First-principles data

With r2SCAN, we obtain for Ho14Si3As13 (space group P-3m1) (species: O2) an energy given off on taking up O2 of 10.57 eV per molecule and a mass that the first step takes up as O2 of 0.7 %.
With HSE06, we obtain for LiTaIrGa (space group F-43m) a calculated band gap of 1.45 eV.
With r2SCAN+rVV10, we obtain for skutterudite Sn3Ir2Te3 (space group R-3) a formation energy of -0.45 eV/atom.
With r2SCAN+rVV10, we obtain for ScZr3C3 (space group C2/m) an energy above competing phases of -2 meV/atom, a cohesive energy of 7.38 eV/atom and a states at Fermi level of 0.33 per eV per atom.
Calculations on LiMgHf3N4 (space group R3m) with r2SCAN yield a density of 10.40 g/cm³, an energy above competing phases of 187 meV/atom, a cohesive energy of 6.06 eV/atom and a states at Fermi level of 0.28 per eV per atom.
Calculations on MnTi2O6 (space group Pbcn) with HSE06 yield a calculated band gap of 2.94 eV.
Calculations on Mg5NbRh4 (space group Cmmm) with r2SCAN yield a density of 6.40 g/cm³, an energy above competing phases of -11 meV/atom, a cohesive energy of 4.20 eV/atom and a states at Fermi level of 0.26 per eV per atom.
Calculations on LuZr3N4 (space group Pm-3m) with r2SCAN yield a volume of 12.3 Å³/atom.
With r2SCAN, we obtain for a (001)-oriented surface of MgHfAs2 (space group I41/amd) a work function of 4.56 eV.
Experimentally, H2Si2O3 (R-3) has a density of 1.88 g/cm³ (293 K). Calculations on H2Si2O3 (space group P321) with r2SCAN+D4 yield a density of 1.74 g/cm³.
Calculations on CuVO4 (space group C2/c) (element: O) with r2SCAN+U yield an energy of a vacancy of O in a face of 0.79 eV.
As measured, ZnV2O6 (C2) has a volume of 11.07 Å³/atom (diffraction). With HSEsol, we obtain for ZnV2O6 (zinc metavanadate) (space group C2/m) a volume of 12.3 Å³/atom.